Relaxed structures from a DFT study of P on Te's site in Bi2Te3 (R-3m)

They can include metastable forms and reference structures, such as a clean host or a free molecule. Learned potentials proposed many of the starting structures, and made any amorphous part.

A periodic cell (Bi20PTe29, charge -1), relaxed in r2SCAN+rVV10:
50
Lattice="-10.9873 3.8061 0 -2.1975 6.3435 -10.4599 -2.1975 -8.8809 -10.4599" pbc="T T T"
Bi -13.323 0.057 -19.055
Bi -8.828 -0.034 -18.848
Te -11.105 -1.273 -17.203
Te -6.603 -1.335 -17.177
Te -13.242 2.479 -17.198
Te -8.817 2.486 -17.112
Te -4.371 -2.482 -14.28
Te -10.975 1.315 -14.274
Te -6.567 1.313 -14.277
Te -13.172 -2.523 -14.204
Te -8.862 -2.533 -14.206
Te -13.164 5.224 -14.184
Bi -6.609 -3.784 -12.553
Bi -13.193 0.022 -12.53
Bi -8.785 -0.007 -12.529
Bi -4.378 0.033 -12.533
Bi -10.999 3.841 -12.539
Bi -6.59 3.811 -12.523
Bi -11.116 -3.862 -12.347
Bi -13.161 7.793 -12.337
P -13.181 -5.069 -10.466
Te -8.775 -5.065 -10.467
Te -4.416 -5.05 -10.464
Te -10.989 -1.252 -10.459
Te -6.597 -1.266 -10.473
Te -2.198 -1.269 -10.465
Te -8.785 2.534 -10.462
Te -4.393 2.524 -10.473
Te -10.969 6.322 -10.47
Te -6.607 6.336 -10.46
Bi -2.225 -6.546 -8.621
Bi -4.278 5.129 -8.573
Bi -4.378 -2.577 -8.383
Bi -8.793 -2.547 -8.406
Bi -11.011 1.233 -8.391
Bi -2.189 1.25 -8.393
Bi -6.598 1.269 -8.405
Bi -8.778 5.053 -8.384
Te -2.217 -3.952 -6.743
Te -8.813 -0.041 -6.652
Te -4.409 -0.043 -6.653
Te -6.521 3.803 -6.731
Te -2.209 3.794 -6.723
Te -11.01 3.754 -6.647
Te -6.566 -1.218 -3.818
Te -8.777 2.606 -3.755
Te -2.143 -1.21 -3.74
Te -4.278 2.541 -3.731
Bi -6.558 1.299 -2.085
Bi -2.062 1.213 -1.881

A periodic cell (Bi20PTe29, charge +1), relaxed in r2SCAN+rVV10:
50
Lattice="-10.9873 3.8061 0 -2.1975 6.3435 -10.4599 -2.1975 -8.8809 -10.4599" pbc="T T T"
Bi -8.721 0.019 -18.934
Bi -13.14 -0.071 -18.765
Te -10.942 -1.278 -17.174
Te -6.641 -1.316 -17.077
Te -13.264 2.502 -17.128
Te -12.982 -2.39 -14.399
Te -4.371 -2.439 -14.286
Te -6.586 1.304 -14.269
Te -10.942 1.4 -14.284
Te -8.782 -2.463 -14.246
Te -13.193 5.293 -14.115
Bi -10.919 -3.72 -12.591
Bi -13.138 0.103 -12.577
Bi -6.559 3.82 -12.582
Bi -6.559 -3.751 -12.513
Bi -8.795 0.081 -12.492
Bi -4.383 0.058 -12.487
Bi -10.988 3.921 -12.511
Bi -13.324 7.829 -12.198
Te -8.786 -5.091 -10.485
Te -4.366 -5.029 -10.542
Te -11.031 -1.304 -10.481
Te -6.626 -1.279 -10.461
Te -13.168 2.551 -10.478
Te -8.74 2.566 -10.462
Te -5.933 6.345 -10.499
Te -4.452 2.489 -10.377
P -3.325 6.324 -10.402
Te -10.959 6.364 -10.418
Bi -2.321 -6.536 -8.538
Bi -8.832 -2.59 -8.43
Bi -4.385 -2.576 -8.439
Bi -11 1.152 -8.446
Bi -2.187 1.206 -8.418
Bi -8.775 4.948 -8.357
Bi -6.637 1.181 -8.326
Bi -4.313 4.887 -8.113
Te -2.217 -3.973 -6.766
Te -6.611 -3.858 -6.698
Te -10.962 3.714 -6.7
Te -8.873 -0.118 -6.636
Te -4.381 -0.095 -6.633
Te -6.734 3.634 -6.531
Te -2.085 3.648 -6.508
Te -4.42 2.678 -3.923
Te -6.55 -1.211 -3.836
Te -2.106 -1.247 -3.845
Te -8.825 2.54 -3.696
Bi -2.06 1.423 -2.347
Bi -6.569 1.349 -2.143

A periodic cell (Bi20PTe29, charge -1), relaxed in r2SCAN+rVV10:
50
Lattice="-10.9873 3.8061 0 -2.1975 6.3435 -10.4599 -2.1975 -8.8809 -10.4599" pbc="T T T"
Bi -13.16 0.002 -18.882
Bi -8.781 -0.025 -18.854
Te -11.007 -1.317 -17.113
Te -6.6 -1.336 -17.118
Te -13.232 2.479 -17.102
Te -8.824 2.489 -17.111
Te -13.171 -2.463 -14.272
Te -8.73 -2.463 -14.281
Te -11.002 1.336 -14.266
Te -6.579 1.279 -14.265
Te -13.179 5.081 -14.259
Te -8.755 5.125 -14.24
P -4.373 -2.496 -14.068
Bi -6.413 -3.681 -12.631
Bi -4.41 -0.201 -12.614
Bi -13.352 0.133 -12.616
Bi -10.96 -3.756 -12.516
Bi -8.82 0.014 -12.519
Bi -10.989 3.829 -12.511
Bi -6.574 3.786 -12.514
Bi -13.187 7.598 -12.515
Te -8.772 -5.081 -10.461
Te -4.399 -5.081 -10.451
Te -6.587 6.339 -10.463
Te -10.971 6.35 -10.46
Te -11.003 -1.266 -10.44
Te -6.624 -1.271 -10.436
Te -2.199 -1.259 -10.434
Te -8.788 2.533 -10.449
Te -4.382 2.522 -10.44
Bi -2.209 -6.382 -8.402
Bi -8.839 -2.559 -8.42
Bi -4.416 -2.566 -8.39
Bi -11.002 1.233 -8.399
Bi -6.593 1.246 -8.401
Bi -2.202 1.267 -8.395
Bi -4.385 5.017 -8.429
Bi -8.789 5.052 -8.393
Te -8.813 -0.056 -6.657
Te -4.414 -0.051 -6.651
Te -11.008 3.752 -6.652
Te -2.229 -3.869 -6.649
Te -6.606 3.76 -6.649
Te -2.202 3.783 -6.648
Te -2.17 -1.233 -3.795
Te -8.763 2.598 -3.791
Te -4.327 2.621 -3.834
Bi -6.556 1.327 -2.058
Bi -2.182 1.299 -2.074
Te -10.973 3.806 -0.016

A periodic cell (Bi20PTe29, charge +1), relaxed in r2SCAN+rVV10:
50
Lattice="-10.9873 3.8061 0 -2.1975 6.3435 -10.4599 -2.1975 -8.8809 -10.4599" pbc="T T T"
Bi -8.776 0.021 -18.893
Bi -13.113 0.102 -18.766
Te -10.95 -1.306 -17.113
Te -8.846 2.485 -17.123
Te -13.174 2.589 -17.123
Te -6.615 -1.213 -17.043
Te -4.375 -4.634 -16.516
P -4.428 -2.953 -14.629
Te -13.121 -2.613 -14.316
Te -8.782 -2.497 -14.287
Te -11.011 1.317 -14.309
Te -6.586 1.336 -14.253
Te -13.174 5.145 -14.265
Bi -13.4 -0.042 -12.927
Bi -6.472 -3.852 -12.793
Bi -8.829 0.017 -12.527
Bi -10.99 3.851 -12.513
Bi -6.628 3.858 -12.531
Bi -13.133 7.664 -12.528
Bi -10.939 -3.785 -12.447
Bi -4.433 0.228 -12.431
Te -4.386 -5.062 -10.486
Te -11.023 -1.217 -10.457
Te -6.584 -1.249 -10.482
Te -8.797 2.534 -10.467
Te -4.403 2.497 -10.545
Te -8.777 -5.089 -10.43
Te -2.193 -1.276 -10.398
Te -11.007 6.309 -10.445
Te -6.523 6.282 -10.403
Te -13.177 10.133 -10.432
Bi -2.191 -6.306 -8.464
Bi -2.177 1.002 -8.535
Bi -4.466 -2.606 -8.39
Bi -8.812 -2.483 -8.441
Bi -10.962 1.206 -8.385
Bi -6.606 1.199 -8.435
Bi -8.78 5.053 -8.39
Bi -4.35 5.193 -8.139
Te -2.232 -3.861 -6.655
Te -4.413 -0.073 -6.675
Te -11.016 3.74 -6.664
Te -8.794 -0.038 -6.626
Te -6.603 3.755 -6.638
Te -6.593 -1.22 -3.822
Te -2.169 -1.219 -3.799
Te -4.413 2.454 -3.782
Te -8.725 2.606 -3.754
Bi -6.607 1.241 -1.999
Bi -2.178 1.231 -1.991

A periodic cell (Bi20PTe29, atomic moments summing to 0.5 μB), relaxed in r2SCAN+rVV10 with forces of up to 0.20 eV/Å left:
50
Lattice="-10.9873 3.8061 0 -2.1975 6.3435 -10.4599 -2.1975 -8.8809 -10.4599" pbc="T T T"
Te -15.371 1.254 -20.895
Bi -8.775 0.011 -18.892
Bi -13.133 0.077 -18.767
Te -10.961 -1.304 -17.103
Te -6.608 -1.255 -17.078
Te -13.198 2.579 -17.121
Te -4.368 -4.708 -16.588
P -4.428 -2.892 -14.607
Te -13.132 -2.564 -14.292
Te -8.775 -2.487 -14.297
Te -11.011 1.334 -14.305
Te -6.582 1.306 -14.258
Te -13.177 5.116 -14.261
Te -8.776 5.12 -14.257
Bi -13.436 0.055 -12.889
Bi -6.434 -3.797 -12.811
Bi -10.943 -3.78 -12.456
Bi -8.835 0.02 -12.534
Bi -4.416 0.039 -12.519
Bi -10.993 3.849 -12.498
Bi -6.598 3.817 -12.516
Bi -13.147 7.631 -12.513
Te -4.394 -5.06 -10.487
Te -11.034 -1.217 -10.463
Te -6.604 -1.244 -10.466
Te -4.386 2.434 -10.542
Te -8.797 2.534 -10.46
Te -8.78 -5.087 -10.43
Te -2.207 -1.207 -10.384
Te -10.989 6.315 -10.438
Te -6.523 6.286 -10.405
Bi -2.203 -6.317 -8.464
Bi -8.833 -2.489 -8.45
Bi -2.194 1.135 -8.456
Bi -4.454 -2.58 -8.395
Bi -10.983 1.237 -8.388
Bi -6.598 1.207 -8.447
Bi -8.77 5.053 -8.377
Bi -4.329 5.105 -8.178
Te -2.239 -3.851 -6.66
Te -6.643 -3.844 -6.674
Te -4.418 -0.059 -6.666
Te -11.011 3.758 -6.651
Te -8.805 -0.035 -6.641
Te -6.604 3.751 -6.625
Te -2.161 -1.238 -3.787
Te -4.386 2.481 -3.793
Te -8.732 2.588 -3.748
Bi -2.168 1.248 -2
Bi -6.582 1.253 -1.989

A periodic cell (Bi38PTe56, charge +1), relaxed in r2SCAN+rVV10:
95
Lattice="-4.3949 10.1496 -10.4599 -15.3822 3.8061 0 -4.3949 12.687 10.4599" pbc="T T T"
Te -19.775 13.99 -10.329
Bi -13.172 12.75 -8.369
Bi -8.815 12.753 -8.362
Bi -6.629 9.024 -8.214
Bi -17.589 12.889 -8.202
Te -10.991 11.454 -6.674
Te -13.143 15.29 -6.711
Te -8.779 15.302 -6.712
Te -15.346 11.487 -6.609
Te -6.607 11.577 -6.619
Te -17.514 15.403 -6.639
Te -4.364 8.138 -6.106
P -4.386 9.713 -4.145
Te -17.54 10.025 -3.756
Te -8.783 10.136 -3.791
Te -15.377 14.011 -3.753
Te -6.639 6.208 -3.722
Te -11.007 6.354 -3.654
Te -13.163 10.171 -3.689
Te -10.981 14.02 -3.681
Te -6.596 14.083 -3.679
Te -13.184 17.816 -3.665
Te -17.573 17.854 -3.67
Te -8.817 17.858 -3.665
Bi -6.351 8.818 -2.394
Bi -17.736 12.665 -2.4
Bi -8.752 12.614 -2.127
Bi -13.201 5.101 -1.951
Bi -4.347 5.053 -1.956
Bi -15.327 8.917 -1.96
Bi -10.951 8.895 -1.989
Bi -13.179 12.716 -2.006
Bi -15.4 16.521 -1.981
Bi -11.006 16.566 -1.974
Bi -6.615 16.646 -1.98
Bi -17.518 20.392 -1.995
Bi -8.825 5.106 -1.907
Bi -19.781 16.744 -1.901
Bi -13.128 20.32 -1.93
Bi -8.774 20.361 -1.921
Te -2.191 3.83 0.042
Te -4.389 7.632 -0.042
Te -13.16 7.656 0.024
Te -8.734 7.68 -0.012
Te -6.593 11.414 -0.048
Te -15.421 11.483 -0.022
Te -10.972 11.475 -0.005
Te -17.599 15.207 -0.045
Te -13.185 15.249 0.03
Te -19.793 19.021 -0.026
Te -15.382 19.057 0.044
Te -11.033 3.815 0.119
Te -6.589 3.836 0.055
Te -8.792 15.252 0.077
Te -10.965 19.087 0.111
Te -17.587 22.85 0.078
Te -13.126 22.834 0.143
Te -21.988 22.885 0.114
Bi -6.567 6.402 2.016
Bi -10.885 6.459 2.002
Bi -4.426 10.133 1.988
Bi -17.593 10.196 1.996
Bi -13.249 10.218 1.961
Bi -6.592 13.82 2.012
Bi -15.44 13.973 2.016
Bi -8.797 17.528 1.973
Bi -17.58 17.707 2.012
Bi -13.189 17.768 2.049
Bi -15.375 6.41 2.111
Bi -8.812 10.178 2.055
Bi -11.069 13.91 2.072
Bi -15.426 21.58 2.102
Bi -19.814 21.68 2.19
Te -6.588 8.916 3.736
Te -15.381 8.966 3.731
Te -10.996 8.953 3.721
Te -17.605 12.708 3.72
Te -13.244 12.691 3.748
Te -19.763 16.442 3.716
Te -6.592 16.41 3.736
Te -15.396 16.494 3.736
Te -8.797 12.685 3.753
Te -10.994 16.447 3.754
Te -17.607 20.267 3.757
Te -13.213 20.298 3.799
Te -15.38 11.494 6.796
Te -10.938 11.468 6.8
Te -6.576 11.452 6.812
Te -13.187 15.238 6.845
Te -8.779 15.205 6.816
Te -17.575 15.252 6.819
Te -19.775 19.049 6.805
Bi -15.388 13.987 8.537
Bi -10.979 13.982 8.523
Bi -6.562 13.973 8.52

A periodic cell (Bi38PTe56, atomic moments summing to 0.6 μB), relaxed in r2SCAN+rVV10:
95
Lattice="-4.3949 10.1496 -10.4599 -15.3822 3.8061 0 -4.3949 12.687 10.4599" pbc="T T T"
Bi -17.579 12.685 -8.377
Bi -13.232 12.692 -8.395
Bi -8.803 12.689 -8.393
Te -4.399 7.631 -6.707
Te -15.388 11.395 -6.721
Te -11.003 11.418 -6.718
Te -6.571 11.4 -6.715
Te -17.586 15.216 -6.684
Te -13.204 15.232 -6.714
Te -8.796 15.227 -6.711
Te -10.958 6.373 -3.709
Te -6.548 6.396 -3.717
Te -17.607 10.201 -3.717
Te -13.162 10.174 -3.693
Te -8.734 10.213 -3.703
Te -6.579 13.936 -3.722
Te -15.407 13.978 -3.713
Te -10.984 13.965 -3.689
Te -17.576 17.74 -3.72
Te -13.182 17.769 -3.698
Te -8.779 17.758 -3.701
P -4.372 10.183 -3.57
Bi -19.756 16.298 -2.155
Bi -6.379 9.017 -2.145
Bi -17.739 12.812 -2.129
Bi -13.167 5.099 -2.016
Bi -8.744 5.116 -2.003
Bi -4.37 5.09 -1.998
Bi -15.375 8.94 -2.006
Bi -10.922 8.904 -2.01
Bi -13.191 12.698 -1.994
Bi -8.76 12.724 -1.993
Bi -15.365 16.498 -2.007
Bi -10.963 16.502 -2.004
Bi -6.557 16.48 -1.997
Bi -17.587 20.292 -1.996
Bi -13.169 20.315 -1.994
Bi -8.775 20.303 -2.009
Te -15.367 3.807 0.003
Te -10.978 3.808 0.002
Te -6.58 3.801 0.021
Te -2.193 3.815 0.023
Te -13.192 7.638 -0.008
Te -8.782 7.628 0.033
Te -4.392 7.614 0.044
Te -15.409 11.446 0.027
Te -10.995 11.442 0.019
Te -17.582 15.235 0.04
Te -13.187 15.236 0.029
Te -8.787 15.236 0.027
Te -19.783 19.026 0.036
Te -15.387 19.034 0.023
Te -10.979 19.028 0.015
Te -21.98 22.832 -0.002
Te -17.58 22.833 0.002
Te -13.179 22.845 0.018
Te -6.597 11.442 0.05
Bi -10.978 6.391 2.028
Bi -6.607 6.353 2.043
Bi -8.812 10.145 2.044
Bi -17.598 10.152 2.039
Bi -13.247 10.174 2.002
Bi -15.408 13.952 2.032
Bi -6.614 13.952 2.046
Bi -17.607 17.752 2.036
Bi -13.21 17.756 2.046
Bi -19.805 21.501 1.979
Bi -15.412 21.571 2.038
Bi -11.004 21.564 2.031
Bi -15.378 6.339 2.063
Bi -4.412 10.15 2.058
Bi -11.007 13.947 2.061
Bi -8.805 17.764 2.058
Te -15.382 8.871 3.746
Te -11.012 8.881 3.744
Te -17.581 12.681 3.749
Te -13.191 12.681 3.743
Te -15.39 16.496 3.743
Te -6.592 16.502 3.744
Te -17.592 20.297 3.725
Te -13.192 20.306 3.734
Te -6.606 8.877 3.756
Te -8.796 12.682 3.752
Te -19.786 16.496 3.752
Te -10.995 16.495 3.751
Te -17.58 15.244 6.749
Te -15.381 11.426 6.757
Te -10.996 11.416 6.775
Te -6.594 11.439 6.76
Te -8.78 15.245 6.762
Te -13.175 15.257 6.758
Te -19.769 19.07 6.759
Bi -15.367 13.98 8.452
Bi -10.971 13.973 8.455
Bi -6.56 13.977 8.464

A periodic cell (Bi38PTe56, charge -1), relaxed in r2SCAN+rVV10:
95
Lattice="-4.3949 10.1496 -10.4599 -15.3822 3.8061 0 -4.3949 12.687 10.4599" pbc="T T T"
Bi -17.569 12.692 -8.419
Bi -13.202 12.68 -8.432
Bi -8.784 12.685 -8.411
Te -4.395 7.642 -6.699
Te -15.386 11.411 -6.72
Te -10.998 11.422 -6.712
Te -6.577 11.412 -6.695
Te -17.596 15.217 -6.704
Te -13.201 15.224 -6.722
Te -8.804 15.228 -6.71
Te -10.973 6.358 -3.769
Te -6.56 6.374 -3.786
Te -17.61 10.18 -3.792
Te -13.186 10.161 -3.764
Te -8.761 10.173 -3.784
Te -6.595 13.916 -3.787
Te -15.426 13.971 -3.791
Te -11.01 13.955 -3.76
Te -17.59 17.717 -3.79
Te -8.783 17.748 -3.761
Te -13.189 17.762 -3.765
P -4.405 10.153 -3.628
Bi -6.402 9 -2.174
Bi -17.78 12.804 -2.182
Bi -19.786 16.27 -2.178
Bi -13.178 5.095 -2.052
Bi -4.389 5.087 -2.059
Bi -15.403 8.929 -2.054
Bi -10.95 8.899 -2.051
Bi -13.238 12.696 -2.05
Bi -8.794 12.693 -2.058
Bi -15.399 16.487 -2.062
Bi -17.603 20.254 -2.053
Bi -8.756 5.118 -2.049
Bi -10.991 16.496 -2.048
Bi -6.574 16.456 -2.047
Bi -13.187 20.302 -2.045
Bi -8.783 20.295 -2.049
Te -10.983 3.809 -0.027
Te -6.588 3.802 -0.012
Te -2.201 3.809 -0.009
Te -13.197 7.628 -0.027
Te -8.797 7.619 0.001
Te -4.401 7.606 0.003
Te -15.41 11.429 0
Te -11.005 11.431 -0.013
Te -6.61 11.423 0.004
Te -17.583 15.229 0.008
Te -13.196 15.229 -0.003
Te -8.797 15.234 0
Te -19.783 19.014 0.002
Te -15.388 19.03 -0.004
Te -10.987 19.033 -0.005
Te -21.975 22.826 -0.02
Te -17.58 22.823 -0.022
Te -13.185 22.841 -0.01
Bi -15.373 6.338 2.042
Bi -6.613 6.344 2.018
Bi -10.98 6.371 2.008
Bi -8.82 10.139 2.024
Bi -4.416 10.145 2.031
Bi -17.592 10.151 2.024
Bi -13.234 10.171 1.995
Bi -15.403 13.947 2.022
Bi -11.001 13.954 2.041
Bi -6.603 13.95 2.022
Bi -17.599 17.755 2.023
Bi -13.198 17.758 2.036
Bi -8.793 17.776 2.049
Bi -19.786 21.521 1.99
Bi -15.391 21.565 2.031
Bi -10.984 21.573 2.033
Te -11.012 8.884 3.741
Te -6.612 8.879 3.747
Te -8.801 12.685 3.75
Te -15.392 16.494 3.749
Te -17.586 20.304 3.747
Te -15.391 8.88 3.751
Te -17.593 12.685 3.753
Te -13.198 12.687 3.753
Te -19.79 16.493 3.752
Te -10.994 16.498 3.756
Te -6.598 16.494 3.75
Te -13.188 20.306 3.751
Te -15.382 11.405 6.692
Te -10.999 11.401 6.699
Te -6.593 11.418 6.697
Te -17.577 15.228 6.693
Te -13.178 15.238 6.698
Te -8.786 15.225 6.69
Te -19.778 19.051 6.697
Bi -15.374 13.963 8.411
Bi -10.986 13.954 8.405
Bi -6.584 13.965 8.413
Te -19.775 16.496 10.442

A periodic cell (Bi38PTe56, charge +1), relaxed in r2SCAN+rVV10:
95
Lattice="-4.3949 10.1496 -10.4599 -15.3822 3.8061 0 -4.3949 12.687 10.4599" pbc="T T T"
Te -19.771 13.987 -10.331
Bi -13.169 12.75 -8.352
Bi -8.805 12.755 -8.348
Bi -6.623 9.018 -8.215
Bi -17.597 12.869 -8.186
Te -13.144 15.296 -6.674
Te -8.784 15.307 -6.67
Te -15.357 11.477 -6.581
Te -10.995 11.458 -6.641
Te -6.6 11.563 -6.598
Te -17.526 15.395 -6.608
Te -4.394 8.102 -6.087
P -4.377 9.729 -4.14
Te -6.633 6.216 -3.757
Te -17.544 10.025 -3.785
Te -8.774 10.147 -3.832
Te -15.383 13.998 -3.798
Te -11.001 6.338 -3.692
Te -13.159 10.161 -3.722
Te -10.984 14.017 -3.72
Te -6.586 14.065 -3.717
Te -17.573 17.842 -3.722
Te -13.186 17.813 -3.715
Te -8.807 17.854 -3.704
Bi -6.36 8.842 -2.394
Bi -17.741 12.662 -2.393
Bi -8.764 12.627 -2.124
Bi -4.363 5.039 -1.978
Bi -13.205 5.089 -1.966
Bi -15.336 8.904 -1.979
Bi -10.952 8.886 -2.01
Bi -13.198 12.718 -2.03
Bi -15.409 16.512 -2.009
Bi -11.019 16.569 -1.996
Bi -6.617 16.638 -2.003
Bi -13.147 20.32 -1.959
Bi -17.527 20.386 -2.017
Bi -8.827 5.096 -1.933
Bi -19.781 16.72 -1.931
Bi -8.783 20.356 -1.936
Te -2.192 3.83 0.042
Te -4.391 7.633 -0.043
Te -13.157 7.652 0.028
Te -8.738 7.674 -0.003
Te -6.59 11.428 -0.03
Te -15.413 11.474 -0.014
Te -10.977 11.474 -0.006
Te -17.594 15.216 -0.031
Te -13.187 15.259 0.032
Te -19.78 19.01 -0.039
Te -15.381 19.052 0.042
Te -11.038 3.81 0.123
Te -6.592 3.828 0.055
Te -8.797 15.278 0.093
Te -10.978 19.087 0.1
Te -17.588 22.846 0.078
Te -13.135 22.837 0.137
Te -21.979 22.879 0.099
Bi -6.56 6.406 2.034
Bi -10.889 6.458 2.032
Bi -4.408 10.143 2.012
Bi -17.591 10.207 2.018
Bi -13.239 10.22 1.989
Bi -6.575 13.843 2.044
Bi -15.424 13.983 2.039
Bi -8.789 17.556 1.992
Bi -17.569 17.714 2.039
Bi -15.363 6.425 2.118
Bi -8.799 10.178 2.063
Bi -11.054 13.921 2.093
Bi -13.184 17.785 2.077
Bi -15.411 21.582 2.114
Bi -19.8 21.669 2.189
Te -6.591 8.921 3.769
Te -15.388 8.979 3.775
Te -10.991 8.955 3.76
Te -17.601 12.721 3.762
Te -13.239 12.703 3.787
Te -8.793 12.69 3.787
Te -6.599 16.434 3.778
Te -19.765 16.454 3.77
Te -15.397 16.504 3.785
Te -10.995 16.469 3.792
Te -17.603 20.275 3.794
Te -13.218 20.316 3.842
Te -6.571 11.441 6.776
Te -15.38 11.488 6.755
Te -10.943 11.465 6.755
Te -17.575 15.246 6.779
Te -13.179 15.236 6.802
Te -8.775 15.19 6.774
Te -19.773 19.031 6.766
Bi -15.394 13.989 8.514
Bi -10.986 13.975 8.5
Bi -6.571 13.962 8.505

A periodic cell (Bi20PTe29, charge +1), relaxed in HSE06 with forces of up to 0.16 eV/Å left:
50
Lattice="-10.9873 3.8061 0 -2.1975 6.3435 -10.4599 -2.1975 -8.8809 -10.4599" pbc="T T T"
Bi -8.777 0.018 -18.897
Bi -13.101 0.11 -18.762
Te -13.166 2.589 -17.152
Te -10.947 -1.302 -17.13
Te -6.618 -1.21 -17.065
Te -4.378 -4.615 -16.514
P -4.44 -2.972 -14.603
Te -13.132 -2.616 -14.299
Te -8.784 -2.504 -14.272
Te -11.013 1.316 -14.288
Te -8.793 5.129 -14.252
Te -6.594 1.35 -14.234
Te -13.166 5.161 -14.243
Bi -13.404 -0.062 -12.946
Bi -6.478 -3.865 -12.799
Bi -8.829 0.014 -12.528
Bi -10.994 3.854 -12.512
Bi -6.627 3.862 -12.527
Bi -13.136 7.667 -12.525
Bi -10.945 -3.781 -12.448
Bi -4.437 0.262 -12.431
Te -4.401 2.481 -10.552
Te -4.384 -5.063 -10.482
Te -6.58 -1.245 -10.482
Te -8.798 2.534 -10.466
Te -8.788 -5.092 -10.426
Te -2.194 -1.258 -10.392
Te -11.016 -1.223 -10.45
Te -11.009 6.308 -10.444
Te -6.517 6.281 -10.402
Te -2.192 6.327 -10.433
Bi -2.188 -6.309 -8.467
Bi -2.179 0.967 -8.534
Bi -4.46 -2.605 -8.392
Bi -8.81 -2.485 -8.445
Bi -10.962 1.205 -8.386
Bi -6.604 1.195 -8.439
Bi -8.778 5.055 -8.39
Bi -4.353 5.208 -8.121
Te -6.645 -3.858 -6.7
Te -2.23 -3.868 -6.681
Te -4.427 -0.086 -6.692
Te -8.79 -0.044 -6.653
Te -11.01 3.734 -6.69
Te -6.603 3.759 -6.662
Te -2.168 -1.216 -3.771
Te -4.4 2.461 -3.776
Te -8.722 2.603 -3.72
Bi -6.597 1.248 -1.999
Bi -2.182 1.23 -1.987

A periodic cell (Bi20PTe29, charge -1), relaxed in HSE06:
50
Lattice="-10.9873 3.8061 0 -2.1975 6.3435 -10.4599 -2.1975 -8.8809 -10.4599" pbc="T T T"
Bi -13.159 0.001 -18.892
Bi -8.778 -0.026 -18.864
Te -11.003 -1.31 -17.142
Te -6.597 -1.329 -17.146
Te -13.228 2.487 -17.132
Te -8.733 -2.468 -14.252
Te -13.173 -2.471 -14.244
Te -11.007 1.329 -14.238
Te -6.583 1.272 -14.236
Te -13.181 5.073 -14.231
Te -8.758 5.12 -14.211
P -4.378 -2.503 -14.037
Bi -6.416 -3.68 -12.621
Bi -4.412 -0.2 -12.604
Bi -13.353 0.133 -12.608
Bi -10.96 -3.757 -12.508
Bi -8.823 0.015 -12.509
Bi -10.989 3.829 -12.503
Bi -6.577 3.786 -12.504
Bi -13.188 7.598 -12.507
Te -8.773 -5.081 -10.46
Te -4.4 -5.079 -10.451
Te -10.971 6.348 -10.461
Te -6.586 6.34 -10.464
Te -11.002 -1.268 -10.441
Te -6.623 -1.271 -10.437
Te -2.199 -1.259 -10.434
Te -8.789 2.533 -10.448
Te -4.383 2.524 -10.44
Bi -2.208 -6.381 -8.41
Bi -8.836 -2.559 -8.429
Bi -4.415 -2.566 -8.398
Bi -11.001 1.231 -8.408
Bi -6.591 1.245 -8.411
Bi -2.202 1.267 -8.403
Bi -4.385 5.018 -8.437
Bi -8.786 5.052 -8.403
Te -2.226 -3.861 -6.678
Te -6.624 -3.849 -6.679
Te -8.809 -0.049 -6.686
Te -4.411 -0.044 -6.679
Te -11.003 3.76 -6.682
Te -6.604 3.765 -6.678
Te -2.2 3.792 -6.676
Te -2.175 -1.24 -3.764
Te -8.766 2.591 -3.763
Te -4.331 2.614 -3.805
Bi -2.183 1.3 -2.065
Bi -6.559 1.328 -2.048
Te -10.973 3.806 -0.016

A periodic cell (Bi20PTe29, net moment 1 μB), relaxed in HSE06:
50
Lattice="-10.9873 3.8061 0 -2.1975 6.3435 -10.4599 -2.1975 -8.8809 -10.4599" pbc="T T T"
Bi -13.139 0.009 -18.884
Bi -8.758 -0.014 -18.846
Te -10.983 -1.3 -17.132
Te -6.577 -1.317 -17.135
Te -13.205 2.503 -17.128
Te -8.749 -2.474 -14.259
Te -13.185 -2.473 -14.247
Te -11.019 1.325 -14.246
Te -6.597 1.271 -14.248
Te -13.189 5.07 -14.235
Te -8.765 5.116 -14.211
P -4.398 -2.497 -14.037
Bi -6.436 -3.675 -12.628
Bi -4.431 -0.181 -12.613
Bi -13.373 0.137 -12.616
Bi -10.971 -3.766 -12.51
Bi -8.836 0.021 -12.518
Bi -10.999 3.828 -12.506
Bi -6.586 3.797 -12.501
Bi -13.199 7.599 -12.503
Te -8.772 -5.077 -10.456
Te -10.967 6.348 -10.458
Te -6.58 6.34 -10.462
Te -4.397 -5.077 -10.448
Te -10.995 -1.261 -10.426
Te -6.617 -1.261 -10.434
Te -2.195 -1.257 -10.431
Te -8.783 2.536 -10.448
Te -4.375 2.527 -10.437
Bi -2.186 -6.364 -8.407
Bi -4.395 -2.552 -8.392
Bi -8.816 -2.536 -8.418
Bi -10.98 1.244 -8.401
Bi -6.568 1.255 -8.406
Bi -2.185 1.276 -8.391
Bi -4.364 5.025 -8.415
Bi -8.768 5.06 -8.388
Te -6.603 -3.84 -6.664
Te -2.207 -3.849 -6.671
Te -8.789 -0.035 -6.675
Te -4.395 -0.032 -6.665
Te -10.987 3.777 -6.666
Te -6.587 3.772 -6.665
Te -2.183 3.799 -6.664
Te -2.181 -1.242 -3.768
Te -8.775 2.587 -3.762
Te -4.343 2.613 -3.802
Bi -2.195 1.299 -2.061
Bi -6.57 1.329 -2.036
Te -10.97 3.808 -0.012
